Compound	Symmetry	Method	Remark	Result	measured
Ca₂MgP₂	Cmc2₁	DFT-r2SCAN	-	ρ 2.35 g/cm³; signed distance to the hull of all other phases (positive above) -9 meV atom⁻¹; cohesive energy 3.78 eV per atom	-
ScZrCo₂	Fm3̄m	DFT-r2SCAN	-	ρ 6.60 g/cm³; signed distance to the hull of all other phases (positive above) -8 meV atom⁻¹; cohesive energy 5.12 eV per atom; total DOS at the Fermi energy 0.41 per eV per atom	-
Cmcm ZrGe2(010) on Fm-3m ErAs(100)	-	r²SCAN+rVV10	-	shortest interatomic distance across the interface 2.66 angstrom	-
junction between Ge and ZnₓCd₁₋ₓS (x = 0.4375), (110) orientation, at the in-plane lattice constant of GaAs	-	HSE06 with spin–orbit coupling	-	valence band offset E_v(Ge) − E_v(Zn₀.₄₃₇₅Cd₀.₅₆₂₅S) 2.03 eV; calculated energy gap of Ge 0.711 eV; calculated energy gap of Zn₀.₄₃₇₅Cd₀.₅₆₂₅S 2.49 eV	-
Bi₂Ga₄O₉	Pbam	DFT-r2SCAN	-	volume 13 Å^3/atom	volume 12.65 Å³/atom (293 K, diffraction)
LiPt2AlO6	R3	DFT-r2SCAN	-	heat of formation -1.5 eV per atom	-
ErIr₂Pt	P4/mmm	DFT-PBEsol	-	heat of formation -0.6 eV per atom	-
BaCd₂P₂	P3̄m1	DFT-HSE06	-	HSE06 hole complexity factor 1.1; hole mass m_h along the lowest-mass direction with the HSE06 hybrid functional 0.39 m0; largest eigenvalue of the HSE06 hole effective mass tensor 0.68 m0; minimum vertical separation between the two highest valence bands near the VBM (HSE06) 0.04 eV; assured hole complexity factor calculated with the HSE06 hybrid functional 1.1; assured m*_DOS,h (HSE06) 0.49 m0	-
monoclinic Ga₂O₃(100)/tetragonal ZnF₂(101) heterointerface	-	r²SCAN+rVV10 with HSE06 band edges	-	valence band offset E_v(Ga₂O₃) − E_v(ZnF₂) 1.55 eV; conduction band offset E_c(Ga₂O₃) − E_c(ZnF₂) -0.431 eV	-
Nb(110) on BaO(001) (rock salt structure)	-	r²SCAN+rVV10	-	separation between the metal and substrate slabs 2.31 angstrom	-
P4/nmm LaOBr(001) on R-3m GaGeTe(0001)	-	r²SCAN+rVV10	-	work per unit area to separate the interface into two free surfaces 0.183 J m-2; shortest interatomic distance across the interface 3.81 angstrom; interface dipole potential -0.0664 eV	-
Cd₂SeTe(001) with a Eu overlayer	-	r²SCAN with HSE06 band edges	this method failed a lab check: a barrier's change between two contacts on one III–V crystal; this method failed a lab check: a barrier's change between two nitrides or other such compounds on Si or Ge	Schottky barrier Φ_n -0.530 eV; Schottky barrier Φ_p 1.63 eV	-